With r2SCAN, we obtain for tetragonal tricadmium diphosphide a bulk modulus of 60 GPa. When it is measured, the bulk modulus is 64.7 GPa (powder, 295 K, synchrotron X-ray diffraction in a diamond-anvil cell). With evGW0, we obtain for Sc3Ga5O12 (Ia-3d) a calculated band-gap energy of 6.71 eV. With r²SCAN+rVV10, we obtain for zirconium tin oxide (ZrSnO4) (No. 13) a ΔHf of -2.84 eV per atom. With r²SCAN+U, we obtain for BiZn2FeTi2(PO4)6 (No. 146) a calculated band-gap energy of 2.23 eV.